Computed values

- O6 Pb1 Sn1 Ti2 [#123], at 3 GPa: PW91 calculated bandgap 1.21 eV
- edgarbaileyite (Hg₆Si₂O₇): PBEsol lattice parameter along the a axis 11.84 Å, length of lattice vector b 7.592 Å, lattice constant c 6.029 Å, density 9.014 g/cc, mean nearest-neighbor separation 1.846 Å, ∠(a, c) of the conventional cell 111.2 deg; vs measured: a = 11.755, b = 7.678, c = 5.991 Å (single crystal, single-crystal X-ray diffraction, on the paper's own axes), density 9.4 g/cm³ (edgarbaileyite, directly measured)
- HfTiO4 [Cmmm]: HSE06 calculated bandgap 3.73 eV; vs measured: HfTiO4 (orthorhombic, Pbcn): optical gap 3.42 eV (film, as deposited, indirect allowed transition, XPS Hf:Ti 0.48:0.52, optical absorption)
- beta-lead(II) fluoride, +1.2% biaxial strain in the (001) plane: GW (G₀W₀@PBE) calculated bandgap 6.13 eV; vs measured: unstrained PbF2 (Fm-3m): band gap 5.84 eV (298 K, reflectance)
- trirutile Ta₂VO₆, spins alternating (001) planes: PBEsol cell volume per atom 11.3 Å^3/atom; vs measured: Ta2VO6 (P42/mnm): volume 11.05 Å³/atom (diffraction)
- ordered W₀.₂₅Mo₀.₇₅S₂ [#25], +2% biaxial strain in the (010) plane: LDA calculated lowest direct bandgap 1.163 eV
- Co1 Fe1 Pt1 [#12], +3% biaxial strain in the (100) plane: PBEsol magnetic moment 1.61 Bohr magnetons per atom
- Al1 As5 Ga5 P1 [#6]: PET-OMat-S (machine-learned potential) modulus of rigidity (Hill average) 40.12 GPa, aggregate Young's modulus Y (VRH) 99.43 GPa, νH 0.239, empirically predicted hardness HV 6.058 GPa, longitudinal sound speed in the polycrystalline material 5.017 km/s, transverse sound velocity vt of the polycrystalline aggregate 2.938 km/s
- rock-salt magnesium selenide: HSE06@PBE calculated bandgap 2.73 eV; vs measured: MgSe (zinc blende, F-43m): band gap 4.05 eV (300 K)
- Bi1 Mg1 [#187], +2% biaxial strain in the (0001) plane, other dimensions held: PBEsol density of states within about 0.2 eV of the Fermi energy 0.538 states/eV per atom, mean Fermi speed 9.742 10⁵ m/s, energy relative to the unstrained structure 5.692 meV atom⁻¹, mean in-plane stress σ∥ (positive = tensile) 1.636 GPa
- In2 La1 O6 Sb1 [#155]: PBEsol (remark: without LO-TO splitting) ω_max(Γ) 617 cm-1
- NbC [Fm-3m], on the lattice of VC: SCAN calculated bandgap 0.00 eV; vs measured: unstrained NbC (phase not stated): band gap 0 eV (a metal, no gap)